## CaO3Ta (Pm-3m, No. 221)
SevenNet-l3i5 (machine-learned potential) results
remark: without LO-TO splitting
maximum zone-center phonon frequency (no LO-TO splitting): 635 cm^-1

## AuMnSn (F-43m, No. 216)
PET-OMat-S (machine-learned potential) results
remark: without LO-TO splitting
maximum zone-center phonon frequency (no LO-TO splitting): 152 cm^-1

## Lu2O9Si3 (P63/mcm, No. 193)
MACE-MPA-0 (machine-learned potential) results
remark: without LO-TO splitting
maximum zone-center phonon frequency (no LO-TO splitting): 1058 cm^-1

## CuPt-type GaInP2, biaxial ε∥ = +1%, (0001) plane
LDA results
remark: without LO-TO splitting
maximum zone-center phonon frequency (no LO-TO splitting): 358 cm^-1
observed: unstrained GaInP2 (alloy, F-43m): highest zone-centre phonon = 372 cm⁻¹ (infrared transmission)

## FeNi2 (I4/mmm, No. 139)
PBEsol results
remark: without LO-TO splitting
maximum zone-center phonon frequency (no LO-TO splitting): 297 cm^-1

## AlGa4 (P4/nbm)
AM05 results
remark: without LO-TO splitting
maximum zone-center phonon frequency (no LO-TO splitting): 285 cm^-1

## zinc silicon nitride (ZnSiN2) (R3m, No. 160)
LDA results
remark: without LO-TO splitting
maximum zone-center phonon frequency (no LO-TO splitting): 1019 cm^-1

## rhombohedral elemental antimony
PBE results
remark: without LO-TO splitting
maximum zone-center phonon frequency (no LO-TO splitting): 146 cm^-1
observed: highest zone-centre phonon = 149.8 cm⁻¹ (A7 (Sb-I), 300 K, Raman spectroscopy)

## TiNb2Si6 (C222)
PET-OMat-S (machine-learned potential) results
remark: without LO-TO splitting
maximum zone-center phonon frequency (no LO-TO splitting): 390 cm^-1

## BaIr6NbSi4 (P6/mmm, No. 191)
MACE-MPA-0 (machine-learned potential) results
remark: without LO-TO splitting
maximum zone-center phonon frequency (no LO-TO splitting): 429 cm^-1

## Al2NP (P3m1), -2.25% biaxial strain in the (10-10) plane, other dimensions held
PBE results
remark: without LO-TO splitting
maximum zone-center phonon frequency (no LO-TO splitting): 669 cm^-1

## O8SnW3 (R-3, No. 148)
PET-OMat-S (machine-learned potential) results
remark: without LO-TO splitting
maximum zone-center phonon frequency (no LO-TO splitting): 625 cm^-1

## Ge5Si3Sn2 (I-4m2, No. 119)
PBEsol results
remark: without LO-TO splitting
maximum zone-center phonon frequency (no LO-TO splitting): 379 cm^-1

## rock-salt scandium(III) nitride
PBEsol results
remark: without LO-TO splitting
maximum zone-center phonon frequency (no LO-TO splitting): 304 cm^-1
observed: ScN (Fm-3m): highest zone-centre phonon = 340.7 cm⁻¹ (film, spectroscopic ellipsometry)

## In3S4Sb (I-42m, No. 121)
MACE-MPA-0 (machine-learned potential) results
remark: doubtful: it relaxed to a cell whose proportions differ from the given one's by over 8%; without LO-TO splitting
maximum zone-center phonon frequency (no LO-TO splitting): 265 cm^-1

## AlCa3 (Fm-3m, No. 225)
PBEsol results
remark: without LO-TO splitting
maximum zone-center phonon frequency (no LO-TO splitting): 200 cm^-1